With HSE12, we obtain for W3Zn2CdIn6 [Fmmm] (on the lattice of W3Zn2CdAl6) a computed E<sub>g</sub> of 0.00 eV.
With r2SCAN+rVV10, we obtain for Al<sub>3</sub>In<sub>4</sub>P<sub>6</sub>Sb [#8] (applied [001]–[010] shear of +3%) a computed E<sub>g</sub> of 1.40 eV.
Experiment gives unstrained BaSbO3 (breathing-distorted cubic perovskite, Fm-3m) a smallest direct gap of 2.54 eV (powder, 300 K, diffuse reflectance spectroscopy). With HISS+SOC, we obtain for BaSbO<sub>3</sub> [#148] (biaxially strained by -2.25% in the (11-20) plane, cell otherwise fixed) a computed E<sub>g</sub> of 2.20 eV.
With DD-r2SCANH, we obtain for AuLaO<sub>2</sub> [#166] (biaxially strained by +1.5% in the (0001) plane, cell otherwise fixed) a computed E<sub>g</sub> of 4.44 eV.
Experimentally, unstrained PtTe (R-3m) has a band gap of 0 eV (a metal, no gap). Calculations on PtTe [#166] (uniaxially strained by +2.4% along [1-100]) with LDA (VWN) yield a computed E<sub>g</sub> of 0.00 eV.
Calculations on Al<sub>2</sub>Te<sub>2</sub>ClI [#1] with GW (G0W0 from PBEsol) yield a computed E<sub>g</sub> of 3.08 eV.
Experimentally, CuInSe1.5S0.5 (alloy, I-42d) has a band gap of 1.1 eV (film, 295 K, optical transmission). With HISS+SOC, we obtain for In<sub>2</sub>Cu<sub>2</sub>SSe<sub>3</sub> [#5] a computed E<sub>g</sub> of 1.43 eV.
Calculations on SnPbYI7 [Cm] with HSE06 hybrid DFT yield a computed E<sub>g</sub> of 2.67 eV.
In experiments on LiO (P63/mmc), the optical gap is 3.0 eV (powder, 295 K, UV/Vis diffuse reflectance). With PBE0, we obtain for LiO [C2/m] a computed E<sub>g</sub> of 5.63 eV.
Calculations on MgCaS<sub>2</sub> [#123] with r2SCAN meta-GGA yield a computed E<sub>g</sub> of 2.78 eV.
Calculations on Ga<sub>2</sub>Y<sub>3</sub>ScN<sub>6</sub> [#156] with HSE06 hybrid DFT yield a computed E<sub>g</sub> of 2.03 eV.
Experiment gives InCuTe2 (I-42d) a band gap of 0.95 eV. Calculations on InCuTe<sub>2</sub> [#8] with HSEsol yield a computed E<sub>g</sub> of 0.00 eV.
Calculations on PbCdF<sub>6</sub> [#148] with OFR2 yield a computed E<sub>g</sub> of 2.43 eV.
Calculations on Sn<sub>3</sub>Ge<sub>2</sub>C [#119] (uniaxially strained by -1% along [001]) with HSE06 hybrid DFT yield a computed E<sub>g</sub> of 0.00 eV.
In experiments on unstrained CdGeAs2 (I-42d), the band gap is 0.53 eV. Calculations on chalcopyrite CdGeAs2 [I-42d] (+3.6% shear strain between [001] and [110]) with r2SCAN+rVV10 (remark: doubtful: the gap is so narrow that the bands may be crossed or inverted) yield a computed E<sub>g</sub> of 0.04 eV.
Calculations on SO2 [Ama2] with DD-PBE0 yield a computed E<sub>g</sub> of 7.57 eV.
Calculations on RuCrNbTa [#99] with HSE06 hybrid DFT yield a computed E<sub>g</sub> of 0.00 eV.
Calculations on Al<sub>3</sub>ScO<sub>6</sub> [#187] with HSE12 yield a computed E<sub>g</sub> of 4.92 eV.
With PBEsol+SOC, we obtain for Mn2RuSi [Pmmm] (remark: doubtful) a computed E<sub>g</sub> of 0.00 eV.
With GW (G0W0 from HSE06), we obtain for Be<sub>2</sub>Hg<sub>2</sub>SSe<sub>3</sub> [#156] a computed E<sub>g</sub> of 1.11 eV.
Calculations on Mg<sub>2</sub>Zn [#140] with HSE06 hybrid DFT yield a computed E<sub>g</sub> of 0.00 eV.
Calculations on GaInBP<sub>3</sub> [#44] (cell parameters taken from InGaBAs<sub>3</sub>) with HSE06 hybrid DFT yield a computed E<sub>g</sub> of 1.18 eV.
With vdW-DF-cx, we obtain for Co<sub>6</sub>MoTi [#123] (cell parameters taken from TiMoRu<sub>6</sub>) (remark: doubtful) a computed E<sub>g</sub> of 0.00 eV.
Calculations on Rb2LuGaBr6 [R-3] with DSH+SOC yield a computed E<sub>g</sub> of 5.14 eV.